Task: estimate the PBEsol result for a Si atom occupying a Cr lattice site (SiCr) in Cu3Au-type CrPt3 (sublattice concentration 1/8).
Answer: electronic DOS in a window of about ±0.4 eV centered on the Fermi energy 1.044 states/eV per atom, spin polarisation near the Fermi level 57.84 %, M_tot per cell 19.14 Bohr magnetons and largest local magnetic moment (spin contribution) 2.764 Bohr magnetons

Task: estimate the r2SCAN+SOC result for neutral antisite Hf on the Ga sublattice (HfGa) (next to 4 Ga, 2 Hf and 6 Ti) in HfTi5Ga6 [Immm, #71] (36 atoms per supercell).
Answer: electronic DOS in a window of about ±0.4 eV centered on the Fermi energy 0.710 states/eV per atom

Task: estimate the r²SCAN result for the (10-10) surface of Mg2RhSi [P63/mmc] (3.6 Å film).
Answer: surface energy σ 1.47 J m⁻²

Q: What does GAM give for CaIn2Te2S2 [C2, #5]?
A: The hole effective mass mh* harmonically averaged over directions is 1.325 m_e.

Q: What does r2SCAN+rVV10 give for La3ScCo4Ge2Si2 [I4mm, #107]?
A: The formation enthalpy is -0.60 eV/atom.

Task: estimate the PBEsol result for Ga4AlBAs4Sb2 [Cm, #8].
Answer: HV (empirical estimate) 6.580 GPa, polycrystalline longitudinal elastic wave velocity vl 4.938 km/s, shear sound speed (polycrystalline) 2.886 km/s and Debye temperature (elastic) 336.3 K

Task: estimate the MS2 result for MgGaAlSe2TeS [P1, #1] (remark: doubtful: it includes the strain energy of another functional's geometry).
Answer: formation enthalpy -0.90 eV/atom

Task: estimate the r²SCAN result for a (10-10)-oriented surface of CaAs [P-62m, #189] (t_film = 4.5 Å).
Answer: mean nearest-neighbor separation 2.685 Å, film thickness (nucleus to nucleus) 2.367 Å and minimum distance between any two atoms 2.525 Å

Task: estimate the r2SCAN+SOC result for a (010)-oriented surface of Mg5Rh6Bi [Cmmm, #65] (t_film = 13.2 Å).
Answer: work function Φ 4.29 eV

Task: estimate the PET-MAD-S 1.6 (machine-learned potential) result for a neutral Ti-on-Ga antisite in TiRhPdGa [I-4m2] (32-atom cell, from the pure elements).
Answer: defect formation enthalpy ΔHf 0.88 eV

Q: What does HSE06 give for a film, in (010) orientation, of Pt5In (ca. 12 Å thick, outermost platinum exchanged for silver)?
A: The theoretical band gap is 0.00 eV.

Task: estimate the r²SCAN result for trigonal caesium antimony chloride [P-3m1, #164].
Answer: unit-cell parameter a 7.626 Å and c 9.320 Å
Experimentally, Cs3Sb2Cl9 (P-3m1) has a = 7.633, c = 9.345 Å.

Task: estimate the r2SCAN+SOC result for a Cd atom occupying an In lattice site (CdIn) in Mg2La3In [C2/m, #12] (sublattice concentration 1/4).
Answer: electronic DOS in a window of about ±0.4 eV centered on the Fermi energy 0.943 states/eV per atom

Q: What does r²SCAN give for a Bi atom occupying a Sb lattice site (BiSb) (site 1 of 4) in Ga5Al3As4Sb4 [Cm, #8] (sublattice concentration 1/8)?
A: The theoretical largest spacing between adjacent energy levels near the Fermi level is 0.244 eV and the theoretical energy gap between occupied and unoccupied states is 0.244 eV.

Q: What does WC give for BaCaCdSb2 [Cmc21, #36]?
A: The hole effective mass mh* harmonically averaged over directions is 0.180 m_e.

Task: estimate the PET-MAD-S 1.6 (machine-learned potential) result for a (010)-oriented surface of BaAuSbSe3 [P21/m, #11] (t_film = 8.1 Å).
Answer: surface energy σ 0.16 J m⁻²

Q: What does r²SCAN give for a (11-20)-oriented surface of NiSiP2 [P3m1, #156] (t_film = 5.2 Å)?
A: The work function Φ is 4.99 eV.

Q: What does r2SCAN+D3(BJ) give for Re2VSe5Te [Cm, #8]?
A: The electronic DOS in a window of about ±0.4 eV centered on the Fermi energy is 0.373 states/eV per atom.

Q: What does r²SCAN give for the (010) surface of ScMoB2 [Amm2] (9.7 Å film)?
A: The electronic DOS in a window of about ±0.2 eV centered on the Fermi energy is 0.614 states/eV per atom.

Task: estimate the PET-OMat-S (machine-learned potential) result for the (010) surface of CrPd2Au6 [C2/m] (4.0 Å film) (remark: not the ground state).
Answer: surface energy σ 1.14 J m⁻²

Q: What does HSEsol give for CoCuAl2 [Cmme]?
A: The electronic DOS in a window of about ±0.4 eV centered on the Fermi energy is 0.098 states/eV per atom.

Q: What does r²SCAN give for the (11-20) surface of Rb2K2BeAs2 [R-3m] (14.2 Å film)?
A: The theoretical band gap is 0.68 eV.

Q: What does r²SCAN give for Ru2Ni3Al3Si2 [Amm2] (remark: doubtful: the cell and its end members may not have kept one structure)?
A: The mixing energy relative to Ru2Ni3Al5 and Ru2Ni3Si5 in the Cmmm structure is -76.31 meV atom⁻¹.

Task: estimate the r2SCAN+D3(BJ) result for a (11-20)-oriented surface of GeHfO3 [R3m, #160] (t_film = 8.6 Å).
Answer: theoretical direct gap Eg,dir 3.463 eV

Task: estimate the PBEsol result for a (100)-oriented surface of Mg6AuGa [I4/mmm, #139] (t_film = 7.4 Å).
Answer: surface energy σ 0.70 J m⁻²

Q: What does LDA give for a (010)-oriented surface of Hf3Ti2C2N3 [Imm2, #44] (t_film = 4.5 Å) (remark: doubtful)?
A: The electronic DOS in a window of about ±0.2 eV centered on the Fermi energy is 0.277 states/eV per atom.

Q: What does HSE06+D3 give for a 2D sheet of Sb2AsS2 [C2/m, #12] (2 layers thick)?
A: The theoretical band gap is 1.28 eV.

Q: What does PET-OMat-S (machine-learned potential) give for Pb3CdS2Se2 [R-3m, #166]?
A: The compression modulus is 52 GPa.

Task: estimate the LDA result for a film, in (110) orientation, of BaCd (slab thickness of about 9 Å).
Answer: electronic DOS in a window of about ±0.2 eV centered on the Fermi energy 0.946 states/eV per atom

Task: estimate the HSE06 result for an Ag atom occupying a Cd lattice site (AgCd) (site 2 of 5) in Cd5Zn3S8 [P3m1, #156] (sublattice concentration 1/15).
Answer: theoretical largest spacing between adjacent energy levels near the Fermi level 1.979 eV and theoretical energy gap between occupied and unoccupied states 0.000 eV

Task: estimate the HSE06 result for a Zn atom occupying a Cu lattice site (ZnCu) in KCuH2 [I-42d, #122] (sublattice concentration 1/8) (remark: doubtful: it includes the strain energy of another functional's geometry).
Answer: substitution energy 2.15 eV

Task: estimate the LDA result for As substituting for S (next to 3 Pt) in ZrPt2S2Se4 [P3m1] (12.5% As).
Answer: electronic DOS in a window of about ±0.4 eV centered on the Fermi energy 0.171 states/eV per atom